Ba2YAlO5 (P2_1/m) was studied in G0W0 with spin-orbit coupling, where its theoretical band gap equals 5.79 eV. Within r²SCAN, BaMnN2 (I-42d) (remark: the magnetic order is undecided) is found to have a net moment of 0.75 μB per atom. α-quartz GeO2 (P3121) was studied in r2SCAN+rVV10, where its volume equals 13.2 Å³ per atom. Measurements on it find a volume of 13.54 Å³/atom (298 K, diffraction). Ca2(C2O4)Cl2·2H2O (C2/m) was studied in r2SCAN+rVV10, where its net moment equals 0.00 μB per atom. Within r²SCAN, LiTaO2 (R3m) is found to have a volume of 9.6 Å³ per atom. Within r²SCAN, ThCoSn (P-62m) is found to have a bulk modulus of 117 GPa. Pb2O3 (Pcca) was studied in HSE, where its theoretical least direct gap equals 1.02 eV. Cu(NH3)2Br (C2/c) was studied in HSE, where its theoretical band gap equals 3.50 eV. Sn(IO3)4 (P-1) was studied in r2SCAN+rVV10, where its volume equals 15.3 Å³ per atom. Experimentally, it has a volume of 15.65 Å³/atom (296 K, diffraction). Within vdW-DF3-opt2, SnNH (P2_13) is found to have a net moment of 0.00 μB per atom. K2AgSbI6 (P-3) was studied in r2SCAN+rVV10, where its energy of formation equals -0.85 eV per atom. Li2YAgP2 (P3m1) was studied in HSE, where its theoretical band gap equals 0.88 eV. Within r2SCAN+rVV10, K3As7 (P6_3) is found to have a net moment of 0.00 μB per atom. Within GGA-PBEsol, ThPt5Sn (R-3m) is found to have an energy of formation of -0.78 eV per atom. Within r2SCAN+rVV10, Cs4CrOsP4 (C2/m) is found to have a largest atomic moment of 1.80 μB, a magnetisation of 0.00 T, a size of the spin polarisation at Fermi level of 0.0 % and a lead of parallel spins over the best other order of -27 meV per magnetic atom. Mn4AsTe3 (P-6m2) (double counting: fixed, kelvin: 600) was studied in PBEsol+DMFT at 600 K with a fixed double counting, paramagnetic, where its paramagnet's gap by DMFT equals 0.0 eV, its paramagnet's largest lasting local moment along one axis by DMFT equals 4.0 μB and its largest instantaneous local moment along one axis by DMFT equals 4.12 μB. AgTe3 (Im-3m) was studied in HSEsol, where its density equals 7.46 g/cm³ and its energy above competing phases equals 13 meV/atom. Within r²SCAN, K2OsTaO6 (P4/mmm) is found to have a volume of 12.2 Å³ per atom. SnSe (P-3m1) (no spin) was studied in GGA-PBE, where its density equals 4.60 g/cm³ and its cohesive energy equals 3.29 eV/atom. When SnSe (Pnma) is measured, the cohesive energy is 619 kJ/mol, or 3.21 eV per atom (heats of formation). When SnSe (orthorhombic distorted rock salt, Pnma) is measured, the density is 6.18 g/cm³ (300 K). Ti6Nb7Mo3Cu2 (P4mm) (compare: mixture) was studied in PBE against the same mixture, where its energy in PBE above the mixture of its competing phases equals 38 meV per atom. Within r2SCANh, InHf2NbO8 (P1) is found to have a theoretical band gap of 4.28 eV. Within r2SCAN, of the electrons alone, Li4BN2(N3) (P4/mmm) is found to have a refractive index of 1.697 and a birefringence of 0.456. SrCaMn2O6 (Pmn2_1) was studied in r2SCAN+U, where its net moment equals 0.00 μB per atom. RhIr3S6 (Pc) was studied in r²SCAN, where its shear modulus equals 101 GPa and its Young's modulus equals 256 GPa. Within HSE, half-Heusler ScPdSb (F-43m) is found to have a theoretical least direct gap of 1.42 eV. Within r²SCAN, VIr2 (Pnma) is found to have a density of 17.51 g/cm³, an energy above competing phases of 80 meV/atom, a cohesive energy of 6.80 eV/atom and a states at Fermi level of 0.88 per eV per atom. Within r²SCAN, MgNi2Sn2 (P-3m1) is found to have a volume of 17.2 Å³ per atom. Within GGA-PBE, TiOBr (Pmmn) is found to have a density of 3.82 g/cm³, an energy above competing phases of 27 meV/atom, a cohesive energy of 5.40 eV/atom and a states at Fermi level of 0.64 per eV per atom. When it is measured, the density is 4.22 g/cm³ (293 K, pycnometry). Within r²SCAN, Ra2SrWO6 (C2/m) is found to have a volume of 16.4 Å³ per atom. Within r2SCAN+rVV10, kesterite-type Cu2ZnSnSe4 is found to have a shear modulus of 26 GPa and a Young's modulus of 70 GPa. LiMgSn (P-6m2) was studied in GGA-PBE, where its energy of formation equals -0.18 eV per atom. Within r²SCAN, RbLi2SbS4 (I-42m) is found to have an energy of formation of -1.01 eV per atom.